We ran r²SCAN+D3(BJ) on C₁₀H₁₈ (P2₁/c) (under 1.5 GPa pressure) and found that its mean atomic volume is 6.6 A^3/atom. As measured, C10H18 (P21/c) at ambient pressure has a volume of 8.67 Å³/atom (150 K, diffraction).
We ran DFT-PBEsol on ordered Mg₀.₂₅Cd₀.₅Zn₀.₂₅Te (P4̄2m) and found that its mean atomic volume is 32.4 A^3/atom.
We ran DFT-r2SCAN on AgZn₄As₃ (R3̄m) and found that its mean atomic volume is 19.5 A^3/atom.
When Mg₂Sc₂Li (I4/mmm) (+1% (100) biaxial strain) is calculated with SevenNet-0 (machine-learned potential), the mean atomic volume is 22.3 A^3/atom.